DFT results

Fe1 Mn1 Ni2 P2 (Pmn21, No. 31) by GGA-PBEsol → net magnetic moment μ 0.48 μ_B/atom
γ-Nb4N3 (I4/mmm, No. 139), +1% biaxial strain in the (001) plane by GGA-PBEsol → V/N 11.8 Å³ per atom
Al3Ti3C4 (P3m1) by r²SCAN → computed VBM–CBM gap 0.00 eV
CdHgS2 (R3m) by r²SCAN (remark: doubtful) → formation enthalpy -0.49 eV per atom
hexagonal diamond (carbon) by r²SCANh → computed VBM–CBM gap 4.25 eV [measured: C (diamond, Fd-3m): band gap 5.48 eV (298 K)]
HfGeO4 (I-4m2) by LDA → computed VBM–CBM gap 3.23 eV
lithium bromide (P63/mmc, No. 194), -2% biaxial strain in the (10-10) plane by PBE+SOC → strain energy 2.987 meV per atom, avg. in-plane stress (+ = tension) -1.169 GPa
Re1 S4 Ti1 (P-6m2, No. 187), on the lattice of WReS4 by r²SCAN → net magnetic moment μ 0.15 μ_B/atom
Cd2 Hf1 O6 Sn1 (P4/m, No. 83) by MACE-MPA-0 (machine-learned potential) → second-order elastic constant C44 63.99 GPa, VRH Poisson's ratio 0.308, speed of sound (longitudinal, polycrystalline) 5.810 km/s, isotropic aggregate V_S 3.060 km/s, Debye temperature derived from elastic moduli 434.7 K
Ag1 W6 (Fmmm, No. 69), -0.8% biaxial strain in the (100) plane by r²SCAN+rVV10 → electronic density of states near the Fermi level (within about 0.2 eV) 0.466 states/eV per atom
Al1 Ga2 Gd1 O6 (R3, No. 146), -1.5% uniaxial strain along [0001] by GGA-PBEsol → unit-cell parameter a 5.158 Å, c-axis length 13.35 Å, crystal density 6.799 g/cc, average nearest-neighbor distance 1.944 Å, distance from gadolinium to the closest atom in its first coordination shell 2.197 Å, maximum distance from Gd to its first-shell neighbors 2.484 Å
Ag3 La1 Mn2 (P6/mmm, No. 191), on the lattice of LaMn2Ni3 by WC → net magnetic moment μ 0.99 μ_B/atom
ordered CdS0.25Se0.75 (P4/mmm, No. 123) by GGA-PBEsol → V/N 21.6 Å³ per atom
B6 N1 P5 (P31m, No. 157) by GGA-PBE → formation enthalpy -0.37 eV per atom
klockmannite copper(II) selenide by r²SCAN → electronic density of states near the Fermi level (within about 0.4 eV) 0.322 states/eV per atom
Al2 Ga1 In1 N6 Sc2 (P1, No. 1) by SCAN (remark: doubtful: it includes the strain energy of another functional's geometry) → energy relative to the C2 ordering with 71% unlike pairs -3.922 meV per atom
BaPbZr2O6 (P4/mmm), +1.6% uniaxial strain along [001], other dimensions held by HSE06@PBE → computed VBM–CBM gap 4.59 eV
Al8 Mo3 (C2/m, No. 12), -2% uniaxial strain along [010] by r²SCAN → maximum distance from Mo to its first-shell neighbors 3.009 Å, mean lateral strain ε_lat 0.596 %
ZrHfC2 (R-3m) by r²SCAN → min. optical phonon freq. at Γ (imag. as negative) 156.7 cm-1
Al4 As2 P1 Sb1 (Pmm2, No. 25), +2.4% uniaxial strain along [100] by LDA (VWN) → computed direct band gap 0.798 eV
Ag1 Fe1 In1 Pd1 (F-43m, No. 216), at 2 GPa by GGA-PBEsol → V/N 15.7 Å³ per atom
AgAlNCl (R3m) by PBE+D3(BJ) → formation enthalpy 0.18 eV per atom
α-Ti3C2Si, -1.5% biaxial strain in the (0001) plane by LDA → electronic density of states near the Fermi level (within about 0.4 eV) 0.312 states/eV per atom
aluminum nitride (P63/mmc, No. 194), started as NiAs type by HSE06@PBE → computed direct band gap 6.252 eV [measured: AlN (F-43m): smallest direct gap 5.93 eV (film, spectroscopic ellipsometry)]